Computed values

AuSe [Fm-3m] was studied in PBE+D4, where its volume equals 20 Å³/atom. Experiment gives AuSe (C2/m) a volume of 23.11 Å³/atom (diffraction).

ScBi₂FeO₆ [R3] ((0001)-plane biaxial strain: +1%) was studied in PBE, where its volume equals 14 Å³/atom.